Simulation summary

| Crystal | Symmetry | Method | Bulk modulus [GPa] | measured |
|---|---|---|---|---|
| CeO | Fm3̄m | DFT (PBEsol) | 168 | - |
| α-Sn | Fd3̄m | DFT (PBE) | 34 | bulk modulus 43 GPa (diamond cubic (alpha)) |